First-principles data

compound; space group; system; theory; result; measured
Hf₂NbO₈Zr; C222; -; MACE-MPA-0 (machine-learned potential); V/N 14.2 Å³ per atom; -
GaIn₂Se₄; -; two-dimensional crystal; DFT-PBEsol; "unit cell dimension a 4.071 angstrom; average nearest-neighbour interatomic distance 2.568 angstrom; thickness between the outermost atoms 10.17 angstrom; shortest Ga–neighbor distance in the first coordination shell 2.429 angstrom; first-shell Ga bond distance (max.) 2.519 angstrom"; -
C15 CaAl2; Fd-3m; -; DFT (r2SCAN); "N(E) within ~0.2 eV of E_F 0.419 states/eV per atom; G_H 46.75 GPa; aggregate Young's modulus Y (VRH) 111.5 GPa; single-crystal elastic constant C11 122.1 GPa; single-crystal elastic constant C12 29.57 GPa; single-crystal elastic constant C44 47.09 GPa"; Young's modulus 85.5 GPa (nanoindentation), C11 97 GPa
Ga₂NP; P6̄m2; -; rev-vdW-DF2; "theoretical density 4.269 g/cm3; average nearest-neighbour interatomic distance 2.111 angstrom; unit cell dimension a 3.656 angstrom; length of lattice vector c 6.197 angstrom; average Ga-site bond length (3 nearest neighbors) 2.111 angstrom"; -